First-principles data

| Formula | Symmetry | Functional | Volume per atom [Å^3/atom] | experimental value |
|---|---|---|---|---|
| monoclinic Ag₆Au₅Pt | C2/m | DFT-r2SCAN | 17.1 | - |
| tetragonal Au₂Ca₃Pb | P4/mmm | DFT-r2SCAN | 25.5 | - |
| C9H8Br2O | P21/c | r2SCAN+rVV10 | 11.1 | - |
| tetragonal Ba₂PtRh₃Sn₄ | P4̄m2 | DFT-r2SCAN | 23.6 | - |
| C18H8N4Se2Te2 | P-1 | r2SCAN+rVV10 | 13.0 | volume = 13.64 Å³/atom (296 K, diffraction) |
| monoclinic Ag₂F₈InNi | P2/m | r2SCAN+U | 14.4 | - |
| Ba2NiP3 | P21/c | DFT-r2SCAN | 24.1 | - |
| monoclinic C₇H₁₅N₃O₅ | P2₁ | r2SCAN+rVV10 | 7.9 | - |